Calculated properties

We ran BEEF-vdW on C3 Hf3 Ta2 V1 in P3m1 and found that its computed bandgap energy is 0.00 eV.
When O5 P1 Ta1 in P4/nmm (at a pressure of 10 GPa) is calculated with WC, the computed bandgap energy is 3.76 eV.
When Mo1 Nb4 in I4/m (ε_biax = +1% in the (001) plane, all other strains zero) is calculated with HSEsol, the computed bandgap energy is 0.00 eV.
We ran hybrid DFT (HSE06) on Br4 Ca1 Cs1 Rb1 in I4mm (with the lattice vectors of CsRbCaCl4) and found that its computed bandgap energy is 5.82 eV.
When C3 V2 W1 in Cm is calculated with BEEF-vdW, the computed bandgap energy is 0.00 eV.
We ran DFT (LDA) on Li1 Rh1 S2 in P-3m1 and found that its computed bandgap energy is 0.73 eV.
When Cl6 Li1 Rb2 Sb1 in Fm-3m is calculated with GW (G0W0 from r2SCAN), the computed bandgap energy is 4.87 eV.
Experiment gives unstrained CdAs2 (I4122) a band gap of 0.99 eV (300 K, optical absorption). When cadmium diarsenide in I4_122 (under uniaxial strain of -1.6% in the [110] direction) is calculated with M06-HF, the computed bandgap energy is 5.34 eV.
When Cs2ZrBr5Cl in Cm is calculated with hybrid DFT (HSE06), the computed bandgap energy is 3.98 eV.
When Au1 Li1 O2 Sc2 Te2 in P-4m2 is calculated with TASK, the computed bandgap energy is 0.20 eV.
We ran hybrid DFT (HSE06) on In2 N4 Sc1 Y1 in R-3m (at a pressure of 5 GPa) and found that its computed bandgap energy is 3.14 eV.
When Cu1 Sc1 Te2 in P-42_1m is calculated with DFT (LDA), the computed bandgap energy is 0.24 eV.
When BeZn3Te4 in R3m (+2.25% shear strain between [1-100] and [0001]) is calculated with HISS+SOC, the computed bandgap energy is 2.64 eV.
We ran HSE03 on sulfuryl azide fluoride in Cc and found that its computed bandgap energy is 5.83 eV.
We ran hybrid DFT (HSE06) on Al2 B3 N5 in I-4m2 (at a pressure of 2.5 GPa) and found that its computed bandgap energy is 3.76 eV.
We ran DFT (r2SCAN) on Bi2Te2SeS in P-1 and found that its computed bandgap energy is 0.27 eV.
We ran DD-r2SCANH on Ag2 Bi1 Br4 Cl2 Na1 in P1 and found that its computed bandgap energy is 4.42 eV.
We ran WC on C1 Cu1 N1 Se1 in R3m (with the lattice vectors of CuCNS) and found that its computed bandgap energy is 1.78 eV.
As measured, AgAlSe2 (chalcopyrite, I-42d) has a band gap of 2.55 eV. When silver aluminum diselenide in P4_2/m is calculated with DSH, the computed bandgap energy is 4.30 eV.
When S1 Se5 Zr3 in P3m1 (at a pressure of 4 GPa) is calculated with DFT (LDA), the computed bandgap energy is 0.00 eV.
We ran hybrid DFT (HSE06) on As1 Ba1 Fe2 P1 in I4mm (under uniaxial strain of -1.5% in the [100] direction) and found that its computed bandgap energy is 0.00 eV.
We ran HSEsol+SOC on BaLaTe2 in R-3m (+1% biaxial strain in the (0001) plane) and found that its computed bandgap energy is 0.00 eV.
When Nb2CN in Cmc21 is calculated with BLYP, the computed bandgap energy is 0.00 eV.
In the lab, unstrained TaNO (C2/m) shows a band gap of 2.03 eV (powder, optical). We ran hybrid DFT (HSE06) on TaNO in C2/m (-1.6% biaxial strain in the (001) plane) and found that its computed bandgap energy is 3.43 eV.